DFT results

- NaNCSe (R3m): r2SCAN density 2.470 g/cm³, mean distance to the nearest neighbour 1.687 Å, lattice constant a 4.191 Å, lattice constant c 16.98 Å, mean distance from the Se site to its first shell of neighbours 1.764 Å
- TiMoC (R3m): r2SCAN density 6.798 g/cm³, mean distance to the nearest neighbour 2.103 Å, lattice constant a 3.037 Å, lattice constant c 14.30 Å, mean distance from the Mo site to its 3 nearest neighbours 2.102 Å
- RbLaO2 (R-3m): PBEsol density 5.510 g/cm³, mean distance to the nearest neighbour 2.578 Å, lattice constant a 3.714 Å, lattice constant c 19.41 Å, mean distance from the O site to its 3 nearest neighbours 2.447 Å [measured: a = 3.739, c = 19.64 Å (diffraction)]
- B1 table salt, +1.5% (001) biaxial strain: PBEsol density 2.171 g/cm³, mean distance to the nearest neighbour 2.778 Å, shortest distance from Cl to its first shell of neighbours 2.778 Å, longest distance from Cl to its first shell of neighbours 2.836 Å, strain normal to the (001) plane -0.592 % [measured: unstrained NaCl (halite, Fm-3m): density 2.17 g/cm³ (from specific gravity)]